{"formula": "O32SnZr15(101)", "sg": "P1", "xc": "DFT (r2SCAN)", "surface energy [J/m2]": 1.4}
{"formula": "Ba2S8Sn3(010)", "sg": "Pc", "xc": "DFT (r2SCAN)", "surface energy [J/m2]": 0.4}
{"formula": "Se12Te17(011)", "sg": "P1", "xc": "r²SCAN+rVV10", "remark": "may be polar", "surface energy [J/m2]": 0.3}
{"formula": "Fe6Ge6Ti(11-20)", "sg": "P6/mmm", "xc": "DFT (r2SCAN)", "surface energy [J/m2]": 1.6}
{"formula": "Ca6N2Te3", "sg": "R-3c", "xc": "G0W0 with spin-orbit coupling", "calculated band gap [eV]": 3.3}
{"formula": "lead pyrophosphate", "sg": "P-1", "xc": "hybrid DFT (HSE06)", "volume [Å³/atom]": 15, "lab value": "volume = 13.86 Å³/atom (diffraction)"}
{"formula": "Pd5Cd2Tl", "sg": "I4/mmm", "case": "interstitial S", "xc": "DFT (r2SCAN)", "binding energy of one added S atom [eV]": -1.34, "volume that one added S atom takes up [Å³]": 25.5, "change of the cell's net moment with one S atom added [μB]": 0.00}
{"formula": "CrCu47Sn16", "sg": "Cm", "xc": "DFT (r2SCAN)", "bulk modulus [GPa]": 123}
{"formula": "Ag8F28Ga4Mg3Ta", "sg": "P1", "xc": "DFT (r2SCAN)", "bulk modulus [GPa]": 51}
{"formula": "BiScO3", "sg": "R3c", "xc": "hybrid DFT (HSE06)", "calculated least direct gap [eV]": 4.28}
{"formula": "Cu4Si4ThU", "sg": "P4/mmm", "xc": "DFT (r2SCAN)", "density [g/cm³]": 8.55, "energy above competing phases [meV/atom]": 0, "cohesive energy [eV/atom]": 5.08, "states at Fermi level [per eV per atom]": 0.34}
{"formula": "IPr2Zn2", "sg": "P-6m2", "xc": "DFT (r2SCAN)", "volume [Å³/atom]": 28}